DFT results

A sulfur dopant on an oxygen site (S<sub>O</sub>) (4-fold site) in Ba<sub>2</sub>CaMoO<sub>6</sub> (C2/m, no. 12) (on 1 of 18 sublattice sites) was studied in r2SCAN, where its lattice constant a equals 10.37 Å, its lattice constant b equals 6.056 Å, its lattice constant c equals 6.071 Å, its mean distance from the doped site to its nearest neighbour equals 2.475 Å and its change in volume per atom equals 4.412 %. The neutral arsenic vacancy (V<sub>As</sub>) (site 1 of 2) in B<sub>4</sub>PAs<sub>2</sub>Sb (R3m, no. 160) (supercell of 32 atoms) was studied in GW (G0W0 from r2SCAN) (remark: doubtful: the cell, or its vacuum, may be too small for this result), where its calculated widest gap near the Fermi level equals 1.254 eV and its calculated gap between filled and empty levels equals 1.254 eV. Within PBEsol, the Ca<sub>2</sub>Au<sub>2</sub>AsSb(11-20) surface (P3m1, no. 156) (film thickness 9.0 Å) is found to have an ionization energy of 4.39 eV. Within SevenNet-0 (machine-learned potential), Mo8Co5Ir3 (Fmm2) is found to have a volume of 13.8 Å³ per atom. A zinc dopant on a platinum site (Zn<sub>Pt</sub>) in diplatinum silicide (I4/mmm, no. 139) (12.5% Zn substitution) was studied in MN12-SX, where its density of states within about 0.4 eV of the Fermi level equals 0.241 states/eV per atom. Within r2SCAN+SOC, the (110) surface of Zr2NbRh (P4/mmm) (4.7 Å film) is found to have a density of states within about 0.2 eV of the Fermi level of 1.112 states/eV per atom. the SmRu<sub>2</sub>Si<sub>2</sub>(100) surface (I4/mmm, no. 139) (film thickness 4.2 Å) was studied in PBEsol, where its density of states within about 0.2 eV of the Fermi level equals 2.324 states/eV per atom, its spin polarisation near the Fermi level equals 70.01 % and its largest spin moment on one atom equals 5.427 μB. Within mBEEF, a magnesium dopant on an indium site (Mg<sub>In</sub>) in Zr<sub>2</sub>AgIn (I4/mmm, no. 139) (on 1 of 8 sublattice sites) (remark: doubtful: it includes the strain energy of another functional's geometry) is found to have a substitution energy of 1.03 eV. Within CAM-B3LYP, SrY2Te4 (Cmcm) is found to have a calculated widest gap near the Fermi level of 4.300 eV and a calculated gap between filled and empty levels of 4.300 eV. Within r2SCAN, Pd<sub>8</sub>InSn<sub>2</sub> (Immm, no. 71) is found to have a volume of 16.8 Å³ per atom. Neutral antisite germanium on the gallium sublattice (Ge<sub>Ga</sub>) (4-fold site) in Sr<sub>2</sub>Zn<sub>4</sub>Ga<sub>3</sub>Ge (C222, no. 21) (30-atom cell, chemical potentials of the pure elements) was studied in HSE06 (remark: doubtful: it includes the strain energy of another functional's geometry), where its formation energy equals 0.08 eV. the Y<sub>3</sub>IrAg<sub>2</sub>(10-10) surface (P-3m1, no. 164) (film thickness 8.6 Å) was studied in vdW-DF3-opt2, where its work function equals 3.61 eV. Within TASK, Sc<sub>4</sub>C<sub>3</sub> (I-43d, no. 220) is found to have a calculated widest gap near the Fermi level of 0.831 eV and a calculated gap between filled and empty levels of 0.831 eV. A carbon dopant on a phosphorus site (C<sub>P</sub>) in silver thiophosphate (Pmn2<sub>1</sub>, no. 31) (on 1 of 4 sublattice sites) was studied in r2SCAN, where its substitution energy equals 3.28 eV. the LaNiCu<sub>2</sub>(001) surface (P-1, no. 2) (film thickness 18.0 Å) was studied in r2SCAN+rVV10, where its surface energy equals 1.46 J/m². Within sX-LDA, the neutral arsenic vacancy (V<sub>As</sub>) (site 6 of 6) in Ga<sub>5</sub>Al<sub>3</sub>As<sub>6</sub>Sb<sub>2</sub> (Pm, no. 6) (supercell of 32 atoms) (remark: doubtful: a missing or small moment may come from starting with too little spin, or none) is found to have a calculated gap between filled and empty levels of 0.000 eV, a net spin moment of the cell of 0.000 μB and a largest spin moment on one atom of 0.000 μB. Within HSE06, the ordered Mg<sub>0.5</sub>Hg<sub>0.5</sub>Te(11-20) surface (P3m1, no. 156) (film thickness 4.6 Å) is found to have an ionization energy of 6.09 eV. Within r2SCAN+rVV10, a neutral Ni-on-Co antisite (site 1 of 3) in Co5Ni2Ga (Amm2) (32-atom cell) is found to have a density of states within about 0.4 eV of the Fermi level of 0.803 states/eV per atom, a spin polarisation near the Fermi level of -61.08 %, a net spin moment of the cell of 38.3 μB and a largest spin moment on one atom of 1.982 μB. Within HSEsol, the MoPt<sub>5</sub>Cu<sub>4</sub>(110) surface (P4/mmm, no. 123) (film thickness 7.8 Å) is found to have a density of states within about 0.2 eV of the Fermi level of 0.401 states/eV per atom. Ba2H2BrCl3 (Pm) was studied in PBEsol (remark: doubtful), where its hole mass (harmonic mean over directions) equals 1.414 m_e. the ordered CdS<sub>0.5</sub>Te<sub>0.5</sub>(010) surface (Pmc2<sub>1</sub>, no. 26) (film thickness 7.5 Å) was studied in MS1, where its ionization energy equals 5.24 eV. Zn<sub>2</sub>SnSe<sub>3</sub>S (Cm, no. 8) was studied in PBEsol, where its formation energy equals -0.52 eV per atom. Within HSE06, the (001) surface of Ti6C2O (P42/mnm) (13.7 Å film) is found to have a calculated band gap of 0.00 eV. ZrCl4 (P2/c) was studied in r2SCAN+D3(BJ), where its volume equals 27.3 Å³ per atom. As measured, ZrCl4 (P2/c) has a volume of 27.82 Å³/atom (diffraction).